How well do first-principles methods describe C8H24Cl4N2Pb (Cmc21)?

Volume
- calculated, r2SCAN+rVV10: 10.71 Å³/atom
- experiment: 11.22 Å³/atom (293 K, diffraction)